{"compound": "In3GaP4 (indium gallium phosphide)", "space_group": "Pm", "method": "HSEsol", "computed lowest direct bandgap [eV]": 1.229, "measured": "In0.75Ga0.25P (P63mc): band gap = 1.6 eV (nanostructure, 10 K, photoluminescence assigned to band-to-band emission)"}
{"compound": "GeSc2SeTe3", "space_group": "Imm2", "system": "-3.6% biaxial strain in the (001) plane, other dimensions held", "method": "PBE", "remark": "doubtful: the gap is so narrow that the bands may be crossed or inverted", "computed lowest direct bandgap [eV]": 0.258}